Calculated properties

hybrid DFT (HSE06) run on CGeSi14 in P-42m finished: computed electronic band gap = 0.77 eV
hybrid DFT (HSE06) run on Zr2SiGeO8 in Cm finished: computed electronic band gap = 5.24 eV
DFT (LDA) run on PbCdS2 in P4/mmm, at 1.5 GPa finished: computed electronic band gap = 0.00 eV
DFT-PBE run on BaSrCoNiO5 in Pmmm, at a pressure of 8 GPa finished: computed electronic band gap = 0.00 eV
PW91 run on cubic Laves phase SrIr2, +2% biaxial (001) strain at constant perpendicular cell length finished: computed electronic band gap = 0.00 eV [measured: unstrained SrIr2 (Fd-3m): band gap 0 eV (a metal, no gap)]
HSEsol run on Ge3As4 in I-43d (remark: doubtful: the step to a band edge, which was taken from another method's bands, may not hold here) finished: computed electronic band gap = 0.00 eV
DFT-PBE run on GePt3S4 in Pmmm finished: computed electronic band gap = 0.00 eV
DFT (r2SCAN) run on W2Mo2BP in P21, +1% uniaxial deformation along [100] finished: computed electronic band gap = 0.00 eV
DFT-PBEsol run on rock-salt BaSe finished: computed electronic band gap = 1.84 eV [measured: band gap 3.42 eV (NaCl type, single crystal, 2 K, indirect, X conduction band to Γ valence band)]
vdW-DF-cx run on YSc4N5 (yttrium scandium nitride) in R-3m, +0.5% uniaxial deformation along [0001] finished: computed electronic band gap = 0.00 eV
hybrid DFT (HSE06) run on RbFeCl4 (rubidium iron chloride) in P4/mmm finished: computed electronic band gap = 2.65 eV
DFT (LDA) run on LaTiO3 (lanthanum titanium oxide) in P3m1, using the LaYO3 cell parameters finished: computed electronic band gap = 0.00 eV [measured: unstrained LaTiO3 (orthorhombic perovskite, Pnma): band gap 0.2 eV (Mott gap)]